First-principles data

ordered WSSe0.5Te0.5, freestanding sheet by GW (G0W0@r²SCAN) → computed smallest direct gap 2.323 eV
thortveitite (scandium pyrosilicate) (C2/m, #12), under 3 GPa by r²SCAN0 → computed smallest direct gap 7.872 eV
2H-silver aluminium oxide, applied [0001]–[11-20] shear of +6.75% by HSE06 hybrid DFT → computed smallest direct gap 4.201 eV, energy relative to the unstrained cell 2.726 meV/atom, shear stress 1.169 GPa
SnMgSe2 (Pmc21) by DD-r²SCANH → computed smallest direct gap 3.033 eV
C7H9NO2Se (P1, #1) by HSE06+D3(BJ) → computed smallest direct gap 5.157 eV
BiInOS2 (P4/nmm, #129) by r²SCAN+D3(BJ) → computed smallest direct gap 1.729 eV
hafnium tungstate (P-3m1, #164), +2% isotropic strain within the (0001) plane by rev-vdW-DF2 → computed smallest direct gap 3.655 eV
CaAl2P2 (R-3m), on the lattice of CaAl2As2 by HSE06 hybrid DFT → computed smallest direct gap 1.724 eV
double perovskite CoNbO6Sr2 (Fm-3m, #225) by MS2 → computed smallest direct gap 1.907 eV
germanium disulphide (P21/c, #14) by r²SCANh → computed smallest direct gap 3.732 eV
C3H5N3O8 (Cmc21) by r²SCAN+D3(BJ) → computed smallest direct gap 3.990 eV
Co2Si3W (P-4m2, #115), +1.6% isotropic strain within the (001) plane by r²SCANh → computed smallest direct gap 1.174 eV
α-PbO2-type silicon(IV) oxide by DD-RSH-CAM → computed smallest direct gap 10.07 eV [experiment: SiO2 (P42/mnm): optical gap = 8.75 eV (single crystal, 290 K, optical absorption threshold)]
Al4C4Si (P63mc, #186) by HSEsol → computed smallest direct gap 2.640 eV [experiment: smallest direct gap = 3.2 eV (hexagonal wurtzite-type Al4C4Si, phase modulated spectroscopic ellipsometry)]
C9H5N (P-1, #2), under 2 GPa by HSE06+D3(BJ) → computed smallest direct gap 3.761 eV
ordered GaTa0.5Nb0.5O4 (Cmmm, #65), under 6 GPa by GLLB-SC → computed smallest direct gap 3.895 eV